crystal	space group	method	remark	result	measured
tetragonal Ba<sub>3</sub>Sc<sub>10</sub>Ru<sub>8</sub>	P4/mmm, tetragonal	r²SCAN	the magnetic order is undecided	largest local moment 0.08 μ_B; μ_0M_s 0.00 T; absolute spin polarisation at the Fermi level 8 %	-
tetragonal Fe<sub>2</sub>Co	I4/mmm, tetragonal	r²SCAN	-	largest local moment 2.94 μ_B; μ_0M_s 2.52 T; absolute spin polarisation at the Fermi level 13 %; E(lowest non-FM order) − E(FM) 279 meV per magnetic atom	Fe2Co (phase not stated): saturation magnetisation = 2.43 T (298 K, saturation induction, approximate composition)
CaCu5-type YCo<sub>5</sub>	-	r²SCAN	-	largest local moment 1.86 μ_B; μ_0M_s 1.12 T; absolute spin polarisation at the Fermi level 80 %	ordered moment = 1.48 μB (for Co, 290 K, neutron powder diffraction), saturation magnetisation = 1.06 T (hexagonal)
hexagonal Sc<sub>2</sub>MgN	P6<sub>3</sub>/mmc, hexagonal	r²SCAN	-	largest local moment 0.18 μ_B; μ_0M_s 0.00 T; absolute spin polarisation at the Fermi level 0.00 %; E(lowest non-FM order) − E(FM) -5 meV per magnetic atom	-